Q: What does GGA-PBEsol give for IrCuAl₂ (P6̄m2)?
A: The average volume per atom is 13.8 Å³/atom.

As measured, unstrained InP (F-43m) has a volume of 25.41 Å³/atom (diffraction).
Task: estimate the Vashishta (force field) result for wurtzite InP (P6₃mc) (-2.4% biaxial strain in the (11-20) plane).
Answer: average volume per atom 25.2 Å³/atom

When unstrained NiSi (Pnma) is measured, the volume is 12.09 Å³/atom (diffraction).
Q: What does HSE03 give for MnP-type NiSi (Pnma) (+2% biaxial strain in the (100) plane)?
A: The average volume per atom is 12.0 Å³/atom.

Task: estimate the GGA-PBEsol result for BaCdCu₂Zn (F222).
Answer: average volume per atom 20.8 Å³/atom

Q: What does r²SCAN give for Ti₄TaAg₃ (P4/mmm)?
A: The average volume per atom is 17.1 Å³/atom.

Q: What does r2SCAN-L give for InHCl (I4/mmm)?
A: The average volume per atom is 25.4 Å³/atom.

Q: What does PET-OMat-S (machine-learned potential) give for Al₅As₂Bi₃ (R3m)?
A: The average volume per atom is 29.3 Å³/atom.

Q: What does DFT-LDA give for WNbS2Se2 (P-6m2)?
A: The average volume per atom is 18.9 Å³/atom.

Task: estimate the rev-vdW-DF2 result for SnPbS₄ (P3m1) (1 + 1 superlattice).
Answer: average volume per atom 23.6 Å³/atom

Task: estimate the GGA-PBEsol result for Be2Zn4S2TeSe3 (C2).
Answer: average volume per atom 20.2 Å³/atom

Q: What does DFT-LDA give for Ti₂PtS₄Se₂ (P3m1)?
A: The average volume per atom is 18.5 Å³/atom.

Measurements on unstrained TiAu (Pm-3m) find a volume of 17.23 Å³/atom (diffraction).
Task: estimate the PET-OMat-S (machine-learned potential) result for B19 TiAu (-3% biaxial strain in the (100) plane).
Answer: average volume per atom 16.5 Å³/atom

Q: What does GGA-PBEsol give for SrCu2O2 (I41/amd) (-1.6% uniaxial strain along [110])?
A: The average volume per atom is 14.2 Å³/atom.

Task: estimate the rVV10 result for ordered NbTe₀.₅Se₁.₅ (P3m1).
Answer: average volume per atom 23.9 Å³/atom

Q: What does PET-OMAD-S (machine-learned potential) give for NbVO5 (Pnma)?
A: The average volume per atom is 16.5 Å³/atom.

Task: estimate the r²SCAN result for HfTiNiW3 (R3m).
Answer: average volume per atom 16.5 Å³/atom

Q: What does HSE give for Hf₄GaPbAs₆ (I4̄2m)?
A: The average volume per atom is 19.6 Å³/atom.

Q: What does rVV10 give for Na₂PtI₄Br₂ (P1̄)?
A: The average volume per atom is 32.7 Å³/atom.

Task: estimate the vdW-DF3-opt1 result for YPdGa₂ (R3̄m).
Answer: average volume per atom 18.8 Å³/atom

Q: What does r2SCAN+D3(BJ) give for CCl2F2 (Fdd2) (at 6 GPa)?
A: The average volume per atom is 14.9 Å³/atom.

Q: What does GGA-PBEsol give for InGaB₂N₄ (Amm2) (+3.6% uniaxial strain along [010])?
A: The average volume per atom is 9.4 Å³/atom.

Task: estimate the r²SCAN result for Ta₂WVC₄ (Cmmm).
Answer: average volume per atom 10.5 Å³/atom

Q: What does r2SCAN+SOC give for CdHgSe2 (Cm)?
A: The average volume per atom is 29.1 Å³/atom.

As measured, unstrained TiRh3 (Pm-3m) has a volume of 13.96 Å³/atom (diffraction).
Task: estimate the rSCAN result for TiRh3 (Pm-3m) (-1.5% uniaxial strain along [001]).
Answer: average volume per atom 13.9 Å³/atom